| Crystal | Space group | Theory | Calculated band gap [eV] | expt. |
|---|---|---|---|---|
| monoclinic K2PtO3 | C2/m | r²SCAN | 1.25 | - |
| rhombohedral germanium dibromide | R-3m | HSE | 2.96 | - |
| monoclinic hafnium oxide | C2/m | HSE | 6.59 | HfO2 (phase not stated): band gap 5.6 eV (approximate, gate dielectric) |
| hexagonal CaAl2As2 | P6_3/mmc | DD-RSH-CAM with spin-orbit coupling | 0.82 | - |
| rhombohedral CH3NH3F | R3m | HSE | 8.03 | - |
| tetragonal La2InBi4 | P-4m2 | r²SCAN+rVV10 | 0.00 | - |
| cubic Na3SF | Pm-3m | HSE06+D3 | 4.03 | - |
| PdPtSe4 | C2/m | r²SCAN+rVV10 | 0.00 | - |
| tetragonal BaBiH | I4/mmm | r²SCAN+rVV10 | 0.00 | - |
| tetragonal ScAlGe | I4/mmm | r²SCAN | 0.00 | - |
| K2AgPBr6 | R-3 | HSE | 1.47 | - |
| BeGe2F6 | C2 | HSE | 5.51 | - |
| tetragonal LuMgPdIn4 | P4/mmm | GGA-PBEsol | 0.00 | - |
| trigonal HgZnF3 | P-31m | HSE | 3.40 | - |
| rhombohedral Na4SrP2 | R-3m | HSE | 1.54 | - |
| triclinic (HF)3(NF3) | P1 | HSE | 8.62 | - |
| rhombohedral ZnGa | R-3m | r²SCAN+rVV10 | 0.00 | - |
| trigonal AgMgInBr6 | P312 | HSE | 2.78 | - |
| monoclinic Li3Ni5FeO9 | C2/m | r²SCAN+U | 0.13 | - |
| monoclinic RbNbWO6 | Cc | r²SCAN | 3.55 | - |
| monoclinic S3O8 | Cm | HSE | 6.59 | - |
| orthorhombic K8Li5Be7AlF30 | Pmm2 | r²SCAN+rVV10 | 7.08 | - |
| orthorhombic CsLa2CuSe4 | Cmcm | HSE | 1.83 | - |
| hexagonal Al5C3N | P6_3mc | r²SCAN | 1.15 | Al5C3N (alloy, P63/mmc): band gap 2.2 eV |